CsGdMnSe3 (Cmcm): calculated and measured properties

### Volume
| source | value | notes |
|---|---|---|
| r2SCAN+rVV10 | 30.64 Å³/atom | calculated |
| PBE+U | 32.21 Å³/atom | calculated |
| expt. | 30.98 Å³/atom | 153 K, diffraction |